Simulation summary

r²SCAN gives CoMn8 (I4/mmm) (remark: not the ground state; doubtful; without LO-TO splitting) a highest zone-center phonon frequency of 281 cm-1.
HSE06 predicts that Co2P2Y (I4/mmm) (-1.6% biaxial strain in the (100) plane) (remark: without LO-TO splitting) has a highest zone-center phonon frequency of 440 cm-1.
HSE06 gives IrLuSi3 (I4mm) (remark: without LO-TO splitting) a highest zone-center phonon frequency of 447 cm-1.
PBEsol+D3 gives Ag3SF (R3) (remark: without LO-TO splitting) a highest zone-center phonon frequency of 324 cm-1.
PET-OMat-S (machine-learned potential) predicts that InGa2P3 (I-4m2) (+1.2% biaxial strain in the (001) plane) (remark: without LO-TO splitting) has a highest zone-center phonon frequency of 339 cm-1.
PET-OMat-S (machine-learned potential) gives Ca3AuAl3Ge2 (P-62m) (remark: without LO-TO splitting) a highest zone-center phonon frequency of 298 cm-1.
PBEsol predicts that MgMnCo2 (P4/mmm) (-2.25% biaxial strain in the (001) plane, other dimensions held) (remark: without LO-TO splitting) has a highest zone-center phonon frequency of 330 cm-1.
EAM (force field) gives ZrAuAl (F-43m) (remark: without LO-TO splitting) a highest zone-center phonon frequency of 182 cm-1.
MACE-MPA-0 (machine-learned potential) predicts that NbNiSn (F-43m) (at 4.5 GPa) (remark: without LO-TO splitting) has a highest zone-center phonon frequency of 243 cm-1.
r²SCAN predicts that AlAs3Ga4P2 (R3m) (+1.5% biaxial strain in the (0001) plane) (remark: without LO-TO splitting) has a highest zone-center phonon frequency of 403 cm-1.
r²SCAN predicts that As5GaIn4 (Imm2) (remark: without LO-TO splitting) has a highest zone-center phonon frequency of 245 cm-1. In experiments on In0.8Ga0.2As (alloy, F-43m), the highest zone-centre phonon is 250 cm⁻¹ (far-infrared reflectivity).
PBEsol gives Na2CdPbO4 (I-42m) (remark: without LO-TO splitting) a highest zone-center phonon frequency of 548 cm-1.
PET-OMat-S (machine-learned potential) gives Al3CuNi2 (Cmmm) (at 5 GPa) (remark: without LO-TO splitting) a highest zone-center phonon frequency of 351 cm-1.
LDA gives AsGa2InSb2 (P3m1) (remark: without LO-TO splitting) a highest zone-center phonon frequency of 226 cm-1.
PET-OMAD-S (machine-learned potential) gives As3Ca4Cs (P4/mmm) (remark: without LO-TO splitting) a highest zone-center phonon frequency of 238 cm-1.
PET-MAD-S 1.6 (machine-learned potential) gives K4SSe (P4/mmm) (remark: without LO-TO splitting) a highest zone-center phonon frequency of 168 cm-1.
r²SCAN gives PbS2Se3Sn4 (Imm2) (at 3 GPa) (remark: without LO-TO splitting) a highest zone-center phonon frequency of 204 cm-1.
MACE-MPA-0 (machine-learned potential) gives CoTiZn (Cmcm) (on the lattice of ZrCoZn) (remark: without LO-TO splitting) a highest zone-center phonon frequency of 247 cm-1.
PET-OMat-S (machine-learned potential) gives Zr2VAlN2 (Imm2) (remark: without LO-TO splitting) a highest zone-center phonon frequency of 660 cm-1.
PBEsol gives reidite (O4SiZr) (I41/a) (+0.8% biaxial strain in the (001) plane) (remark: without LO-TO splitting) a highest zone-center phonon frequency of 854 cm-1. As measured, unstrained O4SiZr (I41/a) has a highest zone-centre phonon of 887 cm⁻¹ (298 K, Raman).
SevenNet-l3i5 (machine-learned potential) predicts that Al4As2InP3 (Imm2) (-3.6% biaxial strain in the (001) plane, other dimensions held) (remark: without LO-TO splitting) has a highest zone-center phonon frequency of 462 cm-1.
PBEsol gives Zr2TaSiC4 (P3m1) (+3% biaxial strain in the (11-20) plane, other dimensions held) (remark: without LO-TO splitting) a highest zone-center phonon frequency of 704 cm-1.
r²SCAN+rVV10 predicts that MoNbSeTe3 (P3m1) (remark: without LO-TO splitting) has a highest zone-center phonon frequency of 287 cm-1.
PET-OMAD-S (machine-learned potential) gives AgBrCl3Ga (P1) (-2% uniaxial strain along [100]) (remark: without LO-TO splitting) a highest zone-center phonon frequency of 351 cm-1.